First-principles data

Formula  Symmetry  System  Theory  Remark  Result  observed
In$_{2}$O$_{5}$Pb$_{3}$Se  P4/mmm  -  EV93  -  conduction-band effective mass 0.20 m0  -
MgCdS2  P4/mmm  at 3 GPa  HSE06  -  (V − V$_{0}$)/V$_{0}$ -3.382 %  -
FH$_{5}$Na$_{2}$Sn  I4mm  -  LDA  -  cell volume per atom 11.3 A^3/atom  -
PtRh$_{2}$Sc$_{3}$  P4/mmm  -  MS-PBEl  -  calculated VBM–CBM gap 0.00 eV  -
Al$_{2}$S$_{2}$Se$_{3}$  Cm  -  r2SCAN0  -  calculated VBM–CBM gap 3.59 eV  -
C$_{5}$H$_{14}$ClN$_{3}$  P2$_{1}$/c  at 6 GPa  HSE06+D3  -  calculated VBM–CBM gap 5.75 eV  -
α′-Ag$_{3}$In  -  -1.2% uniaxial strain along [110]  PBEsol  -  calculated VBM–CBM gap 0.00 eV  -
ZrTiTe4  P2/m  -1% uniaxial strain along [001]  HSE06+D3(BJ)  -  calculated VBM–CBM gap 0.00 eV  -
C$_{6}$H$_{6}$In$_{2}$F$_{2}$O$_{4}$  P$\bar{1}$  at 1 GPa  r2SCAN+D3(BJ)-ATM+SOC  -  conduction-band effective mass 0.93 m0  -
Se$_{2}$V  P4$_{2}$/mnm  -  PBEsol+SOC  -  net magnetization 0.08 Bohr magnetons per atom  -
AsHgSb  P3m1  -  vdW-DF3-opt1  -  minimum optical phonon frequency ω$_{min}$ at the Γ point (imaginary modes negative) 63.80 1/cm  -
AuLa$_{2}$O$_{6}$Pd  R$\bar{3}$  -  PBEsol  -  calculated VBM–CBM gap 0.00 eV  -
D022 TaPd3  I4/mmm  -  r2SCAN  -  a-axis length 3.895 Å; unit cell dimension c 8.004 Å; ρ 13.68 g/cm3; mean nearest-neighbor separation 2.754 Å  a = 3.88, c = 7.978 Å (diffraction)
Al$_{6}$TiW$_{2}$  C222  -  r2SCAN  -  cell volume per atom 15.6 A^3/atom  -
Cs$_{3}$O$_{4}$Re  Imm2  -  PBEsol  without LO-TO splitting  ω$_{max}$(Γ) 848 1/cm  -
AgCdPdZn  F$\bar{4}$3m  -  r2SCAN  -  cell volume per atom 16.3 A^3/atom  -
HfZrTiRuN4  P2/m  +4.5% biaxial strain in the (001) plane  TPSS  -  calculated VBM–CBM gap 0.00 eV  -
FeO4  C2/c  at 1.5 GPa  GW (G0W0@r2SCAN)  -  calculated VBM–CBM gap 2.78 eV  -
β-Cr$_{2}$N  -  -0.8% uniaxial strain along [0001]  r2SCAN  -  N(E) within ~0.2 eV of E$_{F}$ 0.994 states/eV per atom; E$_{strain}$ 0.328 meV/atom; applied uniaxial stress (σ > 0 for tension) -1.829 GPa  -
CrNbTaTiW$_{4}$  R$\bar{3}$m  R-3m order with 100% unlike pairs  MACE-MPA-0 (machine-learned potential)  -  cell volume per atom 16.2 A^3/atom  -
TlSeS  P21/c  -  PET-MAD-S 1.6 (machine-learned potential)  -  cell volume per atom 29.3 A^3/atom  -
Al$_{4}$As$_{3}$N$_{2}$Sb  I$\bar{4}$m2  -  WC  doubtful: it includes the strain energy of another functional's geometry  enthalpy of formation -0.39 eV per atom  -
MnScSe$_{3}$  Pnma  -  PBEsol  -  enthalpy of formation -1.00 eV per atom  -
Au7Pd2In2  Immm  -  PBEsol  -  cell volume per atom 17.8 A^3/atom  -
AlInN$_{5}$Sc$_{3}$  R3m  +1.5% biaxial strain in the (10-10) plane  PBEsol  doubtful  conduction-band effective mass 0.45 m0  -
Cu$_{2}$HgS$_{3}$SnTe  Cm  +3.6% shear strain between [001] and [010]  PBEsol  -  calculated VBM–CBM gap 0.00 eV  -
P$_{2}$Ru$_{2}$Ta  P$\bar{3}$m1  on the lattice of TaNi2P2  PBEsol  -  calculated VBM–CBM gap 0.00 eV  -
H$_{6}$MgSr$_{2}$  P$\bar{3}$m1  +1% uniaxial strain along [11-20]  DD-PBE0  -  calculated lowest direct band-gap energy E$_{dir}$ 4.478 eV  -
Al$_{7}$As$_{2}$Sb$_{5}$  R3m  -1% biaxial strain in the (0001) plane  PBEsol  -  harmonic mean of the directional hole effective masses 0.223 m0; E$_{strain}$ 2.176 meV/atom; average in-plane stress (σ$_{xx}$ + σ$_{yy}$)/2 (tensile > 0) -1.254 GPa  -
Au$_{2}$Cu$_{2}$Sn  P3m1  -  PBEsol  doubtful  N(E) within ~0.2 eV of E$_{F}$ 0.365 states/eV per atom  -
FeMgSc$_{2}$  P4/mmm  -1% biaxial strain in the (001) plane  LDA  -  N(E) within ~0.2 eV of E$_{F}$ 0.507 states/eV per atom; E$_{strain}$ 1.372 meV/atom; average in-plane stress (σ$_{xx}$ + σ$_{yy}$)/2 (tensile > 0) -1.131 GPa  -
hexagonal Gd$_{2}$O$_{3}$  P$\bar{3}$m1  -1.6% biaxial strain in the (11-20) plane  r2SCAN  -  harmonic mean of the directional hole effective masses 1.021 m0; max. atomic spin moment m$_{s}$ 6.749 μB  -